First-principles data

Formula & Symmetry & Method & Result & expt. \\
\hline
calcite-type indium(III) borate & - & r2SCAN & volume per atom 10 Å^3/atom & volume = 10.36 Å³/atom (296 K, diffraction) \\
Pb2TeF2 & I4/mmm & r2SCAN+rVV10 & magnetic moment 0.0 μB/atom & - \\
Ba4Ru3O10 & Cmce & r2SCAN & E_f -2.2 eV atom⁻¹ & - \\
cuprous nitrate(10-14) surface & R-3c & r2SCAN+U+rVV10 & ionization energy 5.7 eV & - \\
Si3C3H & R-3m & r2SCAN+rVV10 & volume per atom 10 Å^3/atom & - \\
YSeS & P21/c & r2SCAN & density 5.11 g/cm^3; energy of cohesion 5.10 eV atom⁻¹; DOS at the Fermi level 0.052 per eV per atom & - \\
NiNbO4(60-1) surface & C2/m & r2SCAN & work function Φ 7.0 eV & - \\
zinc hexathiohypodiphosphate & C2/c & r2SCAN+rVV10 & magnetic moment 0.0 μB/atom & - \\
Ir3PdSi2(112) surface & P-4m2 & r2SCAN & work function Φ 5.1 eV & - \\
KY2ThSb2Te2 & R-3m & r2SCAN+rVV10 & volume per atom 33 Å^3/atom & - \\
BeRh2S4 & Fd-3m & r2SCAN & G-modulus 59 GPa; E 152 GPa & - \\
Hf6TiN8 & Fm-3m & r2SCAN & volume per atom 12 Å^3/atom & - \\
cesium calcium orthophosphate & I-4 & HSE06 & calculated minimum direct energy gap 5.87 eV & - \\
TlBaBiTeO6 & P4/nmm & r2SCAN & calculated Eg 2.1 eV & - \\
Mn12P23S & P1 & r2SCAN & volume per atom 14 Å^3/atom & - \\
In5Te6(110) surface & C2/m & r2SCAN+rVV10 & surface energy σ 0.4 J m-2 & - \\
Nb10O23 & P-1 & r2SCAN & G-modulus 63 GPa; E 169 GPa & - \\
LiSc3Rh8Ga4(211) surface & Pm-3m & r2SCAN & surface energy σ 2.0 J m-2 & - \\
HfTa2AlB4(10-14) surface & P63/mmc & r2SCAN & surface energy σ 2.7 J m-2 & - \\
chalcopyrite silver aluminum ditelluride & - & HSE06+D3 & magnetic moment 0.0 μB/atom & - \\
MoZn4In8Sn3Sb15Te & Pm & HSE06 & calculated Eg 0.0 eV & - \\
pyrite-type CdS2 & - & r2SCAN & E_f -0.5 eV atom⁻¹ & - \\
Be4WN4 & R3m & HSE06 & calculated minimum direct energy gap 2.58 eV; calculated band gap with SOC 2.41 eV & - \\
Ta7Ni18Pd3 & Pmmn & r2SCAN & E_f -0.3 eV atom⁻¹ & - \\